Simulation summary

formula  symmetry  system  theory  remark  result  expt.
Ag1 B1 Hg2 Se4  I-4, tetragonal  mercury-site bismuth (Bi_Hg) (site 1 of 2), 1 out of 8  HSE06  doubtful: it includes the strain energy of another functional's geometry  substitution energy 1.40 eV  -
As1 Pd8 Zn2  Immm, orthorhombic  (001) facet, 6.6 Å thin film  HSE06  -  DOS near E_F (about ±0.2 eV) 0.333 states/eV per atom  -
PdNi4Cu3  P2/c  Pt substituting for Pd, 1 in 4  r2SCAN  -  a 4.357 Å; b 5.130 Å; c lattice constant 8.383 Å; average nearest-neighbor distance at the 12-coordinate dopant site 2.559 Å; change in average atomic volume 0.195 %  -
Au1 Cu2 Zn1  Pmmm, orthorhombic  (110) facet, 13.1 Å thin film  r2SCAN  -  DOS near E_F (about ±0.2 eV) 0.280 states/eV per atom  -
As2 Ba4 O1  I4mm, tetragonal  (100) facet, 12.6 Å thin film  HSE06  -  valence band maximum below the vacuum level 2.38 eV  -
Pt4SeS3O16  Imm2  -  HSE06  -  D_calc 7.174 g/cm3; mean nearest-neighbor separation 1.771 Å; a 6.441 Å; b 12.55 Å; c lattice constant 6.937 Å; average nearest-neighbor distance around Se (CN = 2) 1.678 Å  -
Ge1 Nb1 Ti1  P-62m, hexagonal  (10-10) facet, 17.8 Å thin film  r2SCAN+SOC  -  electron work function 4.18 eV  -
beta-MgMoO4  -  molybdenum-site tellurium (Te_Mo) (site 1 of 2), 1 out of 4  HSE06  -  calculated largest E_g near the Fermi energy 4.814 eV; calculated HOMO-LUMO gap 4.814 eV  MgMoO4 (C2/m): optical gap = 4.97 eV (the energy at which the edge's Urbach tails converge, from 100 to 500 K, by optical absorption, on a single crystal)
Ag1 Co2 Cu1  I4/mmm, tetragonal  -  vdW-DF  doubtful: it includes the strain energy of another functional's geometry  formation energy from the elements 0.39 eV atom⁻¹  -
Ge2 Lu2 Mg1  P4/mbm, tetragonal  (100) facet, 10.6 Å thin film  r2SCAN  -  calculated band gap 0.00 eV  -
GaAl5As3Sb3  Cm  neutral Sb vacancy (site 3 of 3), 24-atom cell, from the pure elements  r2SCAN  doubtful  formation energy E_f 3.59 eV  -
Al1 Ni2 Pt2 Si7  Fmm2, orthorhombic  -  LDA  doubtful: it includes the strain energy of another functional's geometry  alloy formation enthalpy from the P4/mmm parent compounds NiPtAl4 and NiPtSi4 -50.43 meV/atom  -